DFT results

cubic perovskite SrHfO3 by GGA-PBEsol → calculated Eg 3.7 eV [expt.: band gap = 6.1 eV (cubic perovskite)]
cubic Ru7Ni (space group Im-3m) by LDA (VWN) → calculated Eg 0.0 eV
tetragonal Ca6CP2Te (space group P4/mmm) by MS2 → calculated Eg 0.2 eV
WMoSe3Te, nanosheet by HSE06@PBE → calculated Eg 1.9 eV
orthorhombic CdZn3S2Te2 (space group Cmm2), under uniaxial strain of +0.5% in the [001] direction by PBE0@PBE → calculated Eg 2.2 eV
orthorhombic BaTiO3 (space group Amm2), +3.6% biaxial strain parallel to (001), zero out-of-plane strain by LDA → calculated Eg 2.2 eV [expt.: unstrained BaTiO3 (tetragonal perovskite): band gap = 3.2 eV (approximate value)]
Ba2ZrSnO6 (space group C2/m), on the lattice of Pb2ZrSnO6 by HSE06@PBE → calculated Eg 5.4 eV [expt.: unstrained BaZr0.5Sn0.5O3 (alloy, Pm-3m): band gap = 4.2 eV (UV-vis diffuse reflectance at room temperature)]
Mg2ZnO3 (space group P-3m1), +2% uniaxial strain along [0001], other dimensions held by HSE06@PBE → calculated Eg 4.5 eV
trigonal AlBAs2 (space group P3m1), with the lattice vectors of GaBAs2 by HSE03 → calculated Eg 0.7 eV
trigonal TiMo2NbS8 (space group P3m1), under uniaxial strain of -2% in the [1-100] direction by PBE+D3(BJ) → calculated Eg 0.0 eV
trigonal TaWN2 (space group P3m1) by LDA → calculated Eg 0.0 eV
rhombohedral Pb3NbPO8 (space group R3m) by rev-vdW-DF2 → calculated Eg 2.8 eV